Computed values

| Compound | Space group | Method | Remark | Result | experiment |
|---|---|---|---|---|---|
| α-La$_2$S$_3$ | - | r2SCAN+rVV10 | - | volume 25.0 Å³/atom | volume = 25.78 Å³/atom (diffraction) |
| MnNbO$_6$Sr$_2$ | I4/m | HSE06 | - | sizes of the largest moments within atomic spheres (Mn) 3.27 μB | - |
| Ti6CON | P42nm | r2SCAN | - | resistivity times mean free path along worst axis 25.3 ×10⁻¹⁶ Ω m² | - |
| Au$_3$Ba$_2$SnZn$_4$ | P$\bar{4}$m2 | r2SCAN | - | interband ε2 (0.5 eV) 61; interband ε2 (0.75 eV) 43; interband ε2 (1 eV) 33; interband ε2 (1.25 eV) 32; interband ε2 (1.5 eV) 30; interband ε2 (2 eV) 19 | - |
| CuScTe$_2$ | R3m | r2SCAN+rVV10 | - | electron density of states mass 2.3 m_e; effective density of conduction states at 300 K 8.7e+19 per cm³; distance to the next conduction band 1.38 eV; hole mass 0.31 m_e; hole density of states mass 0.55 m_e; effective density of valence states at 300 K 1e+19 per cm³ | - |
| Cl$_2$H$_{12}$Sr$_7$ | P$\bar{6}$ | r2SCAN | - | gap slope with pressure 38.4 meV/GPa; theoretical gap slope with log volume -1.56 eV; theoretical least direct gap slope with log volume -0.93 eV; hydrostatic bulk modulus 40.6 GPa | - |
| Cl$_6$In$_2$LiSc | Fm$\bar{3}$m | r2SCAN + spin-orbit coupling | - | valence spin splitting 0.00 meV; valence spin splitting coefficient α 0.00 eV Å; conduction split off energy 0.006 eV; conduction spin splitting 0.00 meV; conduction spin splitting coefficient α 0.00 eV Å | - |
| Pd$_6$ScTi$_5$ | Immm | r2SCAN | - | nearest neighbours (Ti–Pd) 2.67 Å; nearest neighbours (Sc–Pd) 2.75 Å | - |
| H$_6$I$_2$N$_2$Sr | C2/m | r2SCAN+rVV10 | - | energy above hull 0.0 meV/atom; cohesive energy 3.43 eV/atom; density 2.89 g/cm³; formation energy with spin-orbit coupling -0.834 eV/atom | - |
| PrRb$_3$S$_6$Tb$_2$ | C2/m | r2SCAN+rVV10 shifted to the HSE06 gap | - | refractive index at 589 nm (perpendicular to the ab plane) 2.18; refractive index at 589 nm (along b) 2.30; refractive index at 589 nm (along a) 2.30 | - |
| C$_{23}$H$_{12}$OS$_2$ | C2 | r2SCAN+rVV10 | - | distance to the next valence band 0.00 eV | - |
| SnTi | Pnma | r2SCAN | - | mean interband ε2 from 800 to 2500 nm 36 | - |
| Rh$_5$SiZn$_4$ | P4/mmm | r2SCAN | - | electrons per atom (filled shells, Rh 4d) 8.7; band centre from the Fermi level (filled shells, Rh 4d) -2.46 eV; electrons per atom (filled shells, Zn 3d) 10; band centre from the Fermi level (filled shells, Zn 3d) -6.90 eV; electrons per atom (filled shells, Si 3p) 2.7; band centre from the Fermi level (filled shells, Si 3p) -5.19 eV | - |
| GaRh$_4$Zn$_2$Zr | P4/mmm | r2SCAN | - | nearest neighbours (Rh–Ga) 2.60 Å; nearest neighbours (Rh–Zn) 2.60 Å; nearest neighbours (Zr–Rh) 2.70 Å | - |
| B$_5$NdNiO$_{10}$ | P2$_1$/c | r2SCAN+U | - | shear modulus 83.9 GPa; Young's modulus 216 GPa; Poisson ratio 0.28; density 4.46 g/cm³; hydrostatic bulk modulus 163 GPa; universal anisotropy index 0.53 | - |
| TiNbAuGa | Pmmm | r2SCAN | - | interband ε2 (0.5 eV) 96; interband ε2 (0.75 eV) 52; interband ε2 (1 eV) 41; interband ε2 (1.25 eV) 31; interband ε2 (1.5 eV) 22; interband ε2 (2 eV) 15 | - |
| La$_6$P$_2$SnTe$_3$ | C2/m | r2SCAN+rVV10 | - | wavelength (dip in reflectance) 650 nm; reflectance (dip in reflectance) 24 % | - |
| CaLaPdSi$_3$ | Fmmm | r2SCAN | metallic, and in good metals electrons carry most of the heat | bulk over shear modulus 1.60; longitudinal sound speed 5.79 km/s; transverse sound speed 3.38 km/s; mean sound speed 3.75 km/s; Debye temperature 402 K; minimum lattice thermal conductivity 0.90 W/(m K) | - |
| Au$_3$Mn$_2$ | C2/m | r2SCAN | - | field gradient Vzz (Mn) 1.19 ×10²¹ V/m²; field gradient's asymmetry (Mn) 0.14; quadrupole coupling size (Mn) 9.52 MHz; highest NQR line (Mn) 2.84 MHz | - |
| Ba3Fe2NbO9 | P-3m1 | HSE06 | - | theoretical band gap 0.00 eV | - |
| ordered YGa$_{1.5}$Al$_{1.5}$ | Pmmm | r2SCAN | - | interband ε2 (0.5 eV) 29; interband ε2 (0.75 eV) 12; interband ε2 (1 eV) 13; interband ε2 (1.25 eV) 18; interband ε2 (1.5 eV) 30; interband ε2 (2 eV) 43 | - |
| Fe$_5$PtTi$_6$ | Cmmm | r2SCAN | - | volume 13.8 Å³/atom | - |
| La$_8$Sb$_3$SnTe$_4$ | R$\bar{3}$m | r2SCAN+rVV10 | - | volume 34.5 Å³/atom | - |
| ordered Cs$_{0.5}$K$_{0.5}$SbO$_2$ | C2 | r2SCAN | - | mean electron mass 0.96 m_e | - |